Calculated properties

Formula  Symmetry  Theory  Result  expt.
Bi₂Te₃  R3m, #160  r2SCAN+rVV10  effective mass of electrons in the (001) plane 0.10 m₀; electron mass parallel to the c-axis 0.36 m₀  Bi2Te3 (rhombohedral tetradymite, R-3m): electron mass 0.25 m_e (single crystal, in the basal plane, 300 K, time-resolved ARPES); Bi2Te3 (tetradymite, R-3m): electron mass 0.58 m_e (density-of-states)
LiN₈Na₄Np₃  R-3m, #166  r²SCAN  effective mass of electrons in the (001) plane 44 m₀  -
O₁₉Ta₆Te₂  P6₃/m, #176  r2SCAN+rVV10  effective mass of electrons in the (001) plane 2.4 m₀; electron mass parallel to the c-axis 1.9 m₀  -
C₄H₁₃NO₆P₂Zn  P-1, #2  r2SCAN+rVV10  conduction-band effective mass 25° off the bc-plane normal 0.68 m₀; conduction-band effective mass at 7° from [10−1] 0.89 m₀; electron effective mass at 4° from the b axis 6.4 m₀  -
BaO₆RuTe  P312, #149  r²SCAN  effective mass of electrons in the (001) plane 49 m₀  -
AgRbS₃  C2/c, #15  r2SCAN+rVV10  effective electron mass m*e (∥ [101]) 0.30 m₀; electron effective mass along [010] 0.54 m₀; conduction-band effective mass at 12° from [10−1] 1.0 m₀  -
BaMg2Bi2  I4/mmm  r2SCAN+rVV10  effective mass of electrons in the (001) plane 0.27 m₀; electron mass parallel to the c-axis 1.0 m₀  -
O₇P₂V  C2/c, #15  r2SCAN+U  electron effective mass along [010] 2.6 m₀  -